First-principles data

Q: What does MS0 give for Mg₂Zr₄In₉Pb in Cm, No. 8 (intermediate pair configuration)?
A: The near-Fermi-level density of states (DOS, window half-width ≈ 0.4 eV) is 0.465 states/eV per atom.

Q: What does r²SCAN give for Sn₃Ge₉Si₂ in P1, No. 1?
A: The cell length a is 4.119 Å, the b is 5.829 Å and the lattice constant c is 14.88 Å.

Task: estimate the GGA-PBEsol result for the Ag(Ta) defect in TaPd₂ in Immm, No. 71 (1 in every 9 substituted).
Answer: substitution energy E_sub 1.43 eV

Q: What does r2SCAN+rVV10 give for the Se(In) defect in In₂Si₂O₇ in C2/m, No. 12 (1 in every 6 substituted)?
A: The total spin moment ms of the cell is 1 μB and the maximum local spin moment is 0.352 μB.

Q: What does vdW-DF-cx give for the Sb(In) defect in D019 Ni₃In (1 in every 6 substituted) (remark: doubtful: it includes the strain energy of another functional's geometry)?
A: The substitution energy E_sub is -0.37 eV.

Q: What does SevenNet-l3i5 (machine-learned potential) give for Ba₃Be₃As₂PH₃ in R3, No. 146?
A: The bulk modulus is 61 GPa.

Task: estimate the r2SCAN+D4 result for Ag3Cu2 in I4/mmm.
Answer: formation energy 0.07 eV/atom

Q: What does MACE-MPA-0 (machine-learned potential) give for BaPdSi in P2₁3, No. 198?
A: The formation energy is -0.73 eV/atom.

Q: What does r²SCAN give for the Sb(Se) defect in MgPb₂S₂Se in P3m1, No. 156 (1 in every 4 substituted)?
A: The substitution energy E_sub is 2.69 eV.

Q: What does HSE give for BaN6 in P21/m?
A: The calculated widest band gap in the vicinity of the Fermi level is 5.119 eV and the calculated energy separation between the highest filled and lowest empty states is 5.119 eV.

Q: What does r²SCAN give for Hf₄SiC₂ in P2₁/m, No. 11?
A: The near-Fermi-level density of states (DOS, window half-width ≈ 0.4 eV) is 0.366 states/eV per atom.

Task: estimate the r²SCAN result for the (101) Zr₂Co₂Sn surface in P4/mbm, No. 127 (11.9 Å thin film).
Answer: calculated band gap 0.00 eV

Task: estimate the vdW-DF2 result for AuCuIn₄ in P4/mmm, No. 123.
Answer: near-Fermi-level density of states (DOS, window half-width ≈ 0.4 eV) 0.331 states/eV per atom

Task: estimate the OFR2 result for B2 PdCu in Pm-3m.
Answer: near-Fermi-level density of states (DOS, window half-width ≈ 0.4 eV) 1.079 states/eV per atom

Q: What does GW (G0W0 from PBEsol) give for NaGaSe₂ in I4̄2d, No. 122?
A: The calculated band gap is 3.00 eV.

Q: What does GGA-PBEsol give for La₃Ta₂N₆ in I4/mmm, No. 139?
A: The mean atomic volume is 14.9 Å3/atom.
Measurements on La3Ta2N6 (I4/mmm) find a volume of 15.38 Å³/atom (293 K, diffraction).